Rb$_2$CoF$_6$ (rubidium cobalt fluoride) in Fm-3m was studied in r2SCAN+rVV10, where its mean atomic volume equals 16.3 Å³/atom. Measurements on it find a volume of 16.82 Å³/atom (diffraction). K$_2$AcBiTe$_4$ (potassium actinium bismuth telluride) in P2/m was studied in LAK (remark: doubtful), where its hole eff. mass (directional harmonic avg.) equals 0.636 mₑ. intermetallic IrCu$_{11}$ in P-62m was studied in vdW-DF3-opt1, where its calculated band-gap energy equals 0.00 eV. Within r²SCAN, Al$_2$CoIr$_2$FeZr$_2$ in P-4m2 (uniaxial strain ∥ [001]: +0.5%) is found to have a calculated band-gap energy of 0.00 eV. Within r2SCAN+rVV10, AlIn$_2$PAs$_2$ in Pm is found to have a hole eff. mass (directional harmonic avg.) of 0.156 mₑ. Within MACE-MPA-0 (machine-learned potential), intermetallic SrPtPb in P-6m2 (remark: without LO-TO splitting) is found to have a maximum zone-center phonon frequency (no LO-TO splitting) of 127 cm^-1. Within r²SCAN, monoclinic Cu$_2$SiS$_3$ in Cc (at 5 gigapascals) (remark: doubtful) is found to have an effective mass of electrons of 0.50 mₑ. Within MACE-MPA-0 (machine-learned potential), intermetallic Ca$_2$PdAu$_3$Al$_2$ in P3m1 is found to have a mean atomic volume of 20.9 Å³/atom. InAl4As4Sb in I-4m2 (on the lattice of GaAl4As4Sb) was studied in r²SCAN, where its hole eff. mass (directional harmonic avg.) equals 0.239 mₑ, its Voigt–Reuss–Hill shear modulus equals 38.51 GPa, its E$_{VRH}$ equals 99.78 GPa, its elastic stiffness c11 equals 142.1 GPa and its elastic stiffness c12 equals 38.80 GPa. Ba$_2$Ag$_2$Pd$_2$Sb$_3$ (barium silver palladium antimonide) in I-4m2 was studied in PBEsol, where its elastic stiffness c33 equals 101.0 GPa, its elastic stiffness c44 equals 24.87 GPa, its Poisson's ratio ν$_H$ in the Hill approximation equals 0.312, its longitudinal sound speed in the polycrystalline material equals 3.605 km s⁻¹, its transverse wave speed c$_T$ in a polycrystalline solid equals 1.884 km s⁻¹ and its θ$_D$ from elastic constants equals 210.9 K. Within CHGNet 0.3.0 (machine-learned potential), CuAg$_3$V$_4$O$_{12}$ (copper silver vanadium oxide) in Immm (under biaxial strain of +3% in the (001) plane) is found to have a strain energy of 16.39 meV atom⁻¹ and a half-trace of the in-plane stress tensor (compression negative) of 8.191 GPa. Sr$_2$CoH$_5$ (strontium cobalt hydride) in I4mm was studied in LDA, where its enthalpy of formation equals -0.72 eV per atom. GaAlNBi in P3m1 (fixed GaAlNSb cell) was studied in HSE06, where its calculated band-gap energy equals 0.00 eV. Within HISS, Pd2AuTe6 in P-31m (P-31m-type order, 33% pairs of dissimilar atoms) is found to have an average DOS within approximately ±0.4 eV of the Fermi level of 0.431 states/eV per atom. Within PBEsol, Sn4O5 in C2/m is found to have a theoretical density of 6.520 g/cm³, an average distance from each atom to its closest neighbor of 2.182 angstrom, a lattice parameter a of 12.96 angstrom, a unit-cell parameter b of 3.403 angstrom, a c-axis lattice parameter of 7.874 angstrom and a β angle of the conventional unit cell of 125.5 °. Within HLE17, CaBiO$_3$ (calcium bismuth oxide) in R-3 is found to have an effective mass of electrons of 0.51 mₑ. Within GAM, intermetallic W$_8$Pt in I4/mmm (at 12 gigapascals) is found to have an average DOS within approximately ±0.2 eV of the Fermi level of 0.732 states/eV per atom. Within HISS, Ni$_{12}$AlP$_3$ (nickel aluminum phosphide) in P4/mmm (under biaxial strain of +0.8% in the (100) plane) is found to have a mean atomic volume of 10.3 Å³/atom. Within PBEsol, intermetallic PdAu$_6$Ga in I4/mmm is found to have an elastic stiffness c33 of 183.6 GPa, an elastic stiffness c44 of 37.06 GPa, a Poisson's ratio ν$_H$ in the Hill approximation of 0.414, a longitudinal sound speed in the polycrystalline material of 3.483 km s⁻¹, a transverse wave speed c$_T$ in a polycrystalline solid of 1.332 km s⁻¹ and a θ$_D$ from elastic constants of 176.8 K. MoW2Ge in Ama2 was studied in r²SCAN, where its theoretical density equals 14.60 g/cm³, its average distance from each atom to its closest neighbor equals 2.548 angstrom, its lattice parameter a equals 4.980 angstrom, its unit-cell parameter b equals 7.000 angstrom, its c-axis lattice parameter equals 6.998 angstrom and its avg. NN distance at the W site (14 neighbors) equals 2.882 angstrom. Within HSE06, CdAu$_2$GeS$_4$ in I-42m (fixed Ag$_2$CdGeS$_4$ cell) is found to have a calculated direct band gap of 0.598 eV. Within PBEsol, In2Al2PAs3 in Cmm2 (-1.5% biaxial strain in the (001) plane) is found to have a strain energy of 3.458 meV atom⁻¹ and a half-trace of the in-plane stress tensor (compression negative) of -1.471 GPa. Within r²SCAN, VC (vanadium carbide) in P6$_3$/mmc (initial structure: NiAs type) is found to have a mean atomic volume of 9.3 Å³/atom. In experiments on VC (Fm-3m), the volume is 9.14 Å³/atom (diffraction). Within optPBE-vdW, InAg$_2$BS$_4$ in I-4 is found to have a calculated direct band gap of 1.185 eV. ZnN$_6$ (zinc nitride) in C2 was studied in vdW-DF2, where its onset of the high-absorption region (α ≥ 10/μm) equals 3.852 eV, its R at 589 nm equals 13.13 %, its index of refraction n for 589 nm light equals 2.137, its extinction coefficient at 589 nm equals 0.000, its index of refraction n for 193 nm light equals 0.681 and its extinction coefficient at 193 nm equals 1.695. Within optB88-vdW, Nb$_3$GaN (niobium gallium nitride) in Cmcm (under biaxial strain of +1.6% in the (001) plane) is found to have an average DOS within approximately ±0.2 eV of the Fermi level of 0.487 states/eV per atom. Within r²SCAN, MnAl2SnO6 in R3 is found to have a Voigt–Reuss–Hill shear modulus of 104.5 GPa, an E$_{VRH}$ of 266.5 GPa, an elastic stiffness c11 of 390.6 GPa, an elastic stiffness c12 of 164.2 GPa, an elastic stiffness c13 of 100.0 GPa and an elastic stiffness c33 of 302.0 GPa. Al2InGaSe2S2 in Cm (Cm order with 67% unlike pairs) was studied in HSE06+D3, where its mean atomic volume equals 25.9 Å³/atom. intermetallic LiLuNiPb in F-43m (under biaxial strain of +1% in the (001) plane) was studied in rev-vdW-DF2 (remark: doubtful: the gap is so narrow that the bands may be inverted), where its hole eff. mass (directional harmonic avg.) equals 0.220 mₑ. Within WC, BaSn2Te3 in P-3m1 (P3m1 order with 17% unlike pairs) (remark: doubtful: it includes the strain energy of another functional's geometry) is found to have a total energy with respect to the P-3m1 configuration with 33% unlike-atom pairs of -12.07 meV atom⁻¹. intermetallic Ta$_2$Ni$_5$Pd$_5$ in Pmmm was studied in r²SCAN, where its average DOS within approximately ±0.4 eV of the Fermi level equals 0.744 states/eV per atom. Within vdW-DF2, intermetallic Hg$_2$Pt$_2$Ga in C2/c (remark: doubtful: it includes the strain energy of another functional's geometry) is found to have an enthalpy of formation of 0.07 eV per atom.